Computed values

Cd4 S1 Se3 (P-43m)
functional: PBE
average volume per atom: 28.9 Å3/atom

Ni1 Pd1 Si2 (Pmc21)
functional: PBEsol
a-axis lattice constant: 3.372 angstrom
b: 5.842 angstrom
cell length c: 5.348 angstrom
volumetric mass density: 6.975 g/cc
⟨dNN⟩: 2.325 angstrom
smallest interatomic separation: 2.302 angstrom

Mg2 S1 Te1 (P3m1), neutral Va_S, vs. pure elements, 36 atoms/cell
functional: r2SCAN
energy of formation: 4.76 eV

Se1 Zn1, (110) surface, 5.9-Å-thick slab
functional: LDA
E_vac − E_CBM: 4.00 eV
experiment: electron affinity 4.12 eV ((110) face, photoemission ionisation energy minus band gap)

B11 TiAg, (100) surface, 10.1-Å-thick slab
functional: LDA
remark: doubtful: it includes the strain energy of another functional's geometry
specific surface energy: 2.04 J m⁻²

Mg1 Pb1 Se2 (R-3m)
functional: PBEsol
ΔHf: -0.87 eV/atom

beta-Ga2O3, neutral Va_Ga (4-fold site), 30-site supercell
functional: r2SCAN
total magnetic moment per cell: 3 μ_B
maximum local spin moment: 0.771 μ_B

N2 Ta1 Zr1 (C2/m)
functional: PET-MAD-S 1.6 (machine-learned potential)
remark: without LO-TO splitting
highest-frequency Γ mode without LO–TO splitting: 673 cm⁻¹

Mo1 Se1 Te1 (P-6m2), Br_Se, 1 out of 8
functional: optB88-vdW
remark: doubtful: the moment doesn't fit the electron count, so bands are partly filled on this k-mesh
total magnetic moment per cell: 0.556 μ_B
maximum local spin moment: 0.214 μ_B

As3 B1 Ga1 In1 (P3m1), neutral Va_In, 24-site supercell
functional: PBEsol
remark: doubtful
density of states N(E) averaged over approximately EF ± 0.4 eV: 0.271 states/eV per atom

C1 Ge1 O8 Si1 Sn1 (Imm2)
functional: PBEsol
me*: 0.37 m₀

Cd1 F6 Sn1 (R-3), neutral Va_Cd, 32-site supercell
functional: vdW-DF-C09
theoretical largest energy gap near the Fermi level: 3.754 eV
theoretical energy gap between occupied and unoccupied states: 0.000 eV

Cd1 In2 Se4 (P-42m)
functional: r2SCAN
theoretical largest energy gap near the Fermi level: 1.343 eV
theoretical energy gap between occupied and unoccupied states: 1.343 eV
experiment: band gap 1.55 eV (α, indirect, photoconductivity)

Pt, Pd_Pt, 1 out of 27
functional: r2SCAN
substitution energy E_sub: -0.13 eV

CoNiAl5 (Cm), (010) surface, 5.6 Å film
functional: r2SCAN
density of states N(E) averaged over approximately EF ± 0.2 eV: 0.570 states/eV per atom

I8 Mg1 Zn3 (P-3m1)
functional: LDA
average volume per atom: 29.2 Å3/atom

Hf3SSe5 (P3m1), Sn substituting for Hf (site 1 of 3), 1 in 12
functional: r2SCAN
theoretical energy gap between occupied and unoccupied states: 0.000 eV

GaAl2AsSb2 (Imm2)
functional: PET-MAD-S 1.6 (machine-learned potential)
remark: without LO-TO splitting
highest-frequency Γ mode without LO–TO splitting: 342 cm⁻¹

Au1 S1 Sc1 Se1 (P3m1), two-dimensional crystal, 1L
functional: vdW-DF-cx
theoretical smallest direct gap: 0.527 eV

Hf2Pd, (100) film, about 8 Å thick, with Au for the outermost Pd
functional: r2SCAN+D3(BJ)
work function φ: 3.56 eV

Mo2 Ta1 W3 (Cm), Zr_Ta, 25% Zr substitution
functional: r2SCAN
remark: doubtful: the average over energy may be far from the value at the Fermi level itself, and can even change the other way
density of states N(E) averaged over approximately EF ± 0.4 eV: 0.417 states/eV per atom

Ge, N_Ge, 1 out of 32
functional: PBEsol
density of states N(E) averaged over approximately EF ± 0.4 eV: 0.115 states/eV per atom

Au1 La1, (110)-cut slab, approximately 10 Å thick
functional: PBEsol+SOC
density of states N(E) averaged over approximately EF ± 0.2 eV: 0.921 states/eV per atom

Co2 Ni1 Si6 (P-3m1), Zn_Ni, 1 out of 4
functional: PBEsol
a-axis lattice constant: 3.785 angstrom
cell length c: 9.292 angstrom
⟨dNN⟩ (dopant site, 8-fold coordination): 2.448 angstrom
relative variation of the volume per atom: 1.672 %